r²SCAN+rVV10 gives LiInPaBr6 (P-31c) a volume per atom of 34 Å³/atom.
r2SCAN gives Ca2Al2Hf2O9 (Pbcn) a volume per atom of 12 Å³/atom.
r²SCAN+U predicts that orthorhombic NiSO<sub>4</sub> (Pmn2<sub>1</sub>) has a volume per atom of 10 Å³/atom. As measured, NiSO4 (Cmcm) has a volume of 10.68 Å³/atom (diffraction).
r2SCAN predicts that orthorhombic BaSc<sub>2</sub>O<sub>4</sub> (Pnma) has a volume per atom of 13 Å³/atom. Experiment gives BaSc2O4 (C2/c) a volume of 14.05 Å³/atom (diffraction).
r2SCAN predicts that CoNi2Rh9 (P4/mmm) has a volume per atom of 13 Å³/atom.
r2SCAN gives tetragonal FePd<sub>6</sub>Sb (P4/mmm) a volume per atom of 15 Å³/atom.
r²SCAN+rVV10 predicts that tetragonal Ba<sub>2</sub>InBi<sub>2</sub> (P4/mbm) has a volume per atom of 38 Å³/atom.
r2SCAN predicts that Cu2TaGe (P4/mmm) has a volume per atom of 14 Å³/atom.
r2SCAN gives Zr2NbIr9 (P4/mmm) a volume per atom of 15 Å³/atom.
r2SCAN predicts that tetragonal PmAgCr<sub>2</sub>O<sub>8</sub> (I-4m2) has a volume per atom of 14 Å³/atom.
r²SCAN+rVV10 predicts that orthorhombic Rb<sub>5</sub>Te<sub>2</sub>Cl<sub>2</sub> (Cmce) has a volume per atom of 39 Å³/atom.
r2SCAN gives TiTa3C2As2 (P3m1) a volume per atom of 14 Å³/atom.
r²SCAN+U predicts that monoclinic MgMn<sub>2</sub>WO<sub>6</sub> (P2<sub>1</sub>/c) has a volume per atom of 11 Å³/atom.
r²SCAN+rVV10 predicts that monoclinic Na<sub>3</sub>Ce<sub>2</sub>ThSe<sub>6</sub> (C2/m) has a volume per atom of 27 Å³/atom.
r2SCAN predicts that rhombohedral Li<sub>2</sub>BiIrO<sub>6</sub> (R3) has a volume per atom of 11 Å³/atom.
r2SCAN gives tetragonal Nb<sub>5</sub>AlSn<sub>2</sub> (I4/mcm) a volume per atom of 18 Å³/atom.
r²SCAN+rVV10 gives orthorhombic Fr<sub>2</sub>CoSe<sub>2</sub> (Ibam) a volume per atom of 36 Å³/atom.
r²SCAN+rVV10 predicts that triclinic C<sub>8</sub>H<sub>10</sub>Cl<sub>3</sub>PTi (P-1) has a volume per atom of 12 Å³/atom. As measured, it has a volume of 12.17 Å³/atom (218 K, diffraction).
r²SCAN+rVV10 predicts that triclinic C<sub>13</sub>H<sub>10</sub>N<sub>2</sub>O<sub>3</sub> (P-1) has a volume per atom of 9 Å³/atom.
r2SCAN predicts that VMo2CoP4 (P-3m1) has a volume per atom of 14 Å³/atom.
r²SCAN+U+rVV10 gives rhombohedral MnHfCl<sub>6</sub> (R-3) a volume per atom of 24 Å³/atom.
r2SCAN predicts that tetragonal BaNiRhP<sub>2</sub> (I-4m2) has a volume per atom of 19 Å³/atom.
r2SCAN gives rhombohedral YPdCu<sub>2</sub>Ga<sub>4</sub> (R-3m) a volume per atom of 16 Å³/atom.
r²SCAN+U+rVV10 predicts that monoclinic MgMnInCl<sub>5</sub> (C2/c) has a volume per atom of 26 Å³/atom.
r²SCAN+rVV10 predicts that triclinic Ti<sub>7</sub>Te<sub>12</sub> (P-1) has a volume per atom of 26 Å³/atom.
r2SCAN predicts that tetragonal La<sub>2</sub>ScAu<sub>3</sub>Ga<sub>4</sub> (P-4m2) has a volume per atom of 21 Å³/atom.
r2SCAN gives tetragonal TaNbIn (I4mm) a volume per atom of 19 Å³/atom.
r2SCAN gives orthorhombic La<sub>2</sub>Ag<sub>3</sub>Zn (Pmm2) a volume per atom of 24 Å³/atom.
r2SCAN gives orthorhombic HfTi<sub>2</sub>Si (Cmcm) a volume per atom of 17 Å³/atom.
r2SCAN predicts that monoclinic ScHfZr<sub>2</sub>As<sub>4</sub> (P2/m) has a volume per atom of 20 Å³/atom.
r2SCAN predicts that orthorhombic LaPu<sub>2</sub>O<sub>6</sub> (Immm) has a volume per atom of 14 Å³/atom.
r²SCAN+rVV10 gives monoclinic MgIBr (C2/m) a volume per atom of 31 Å³/atom.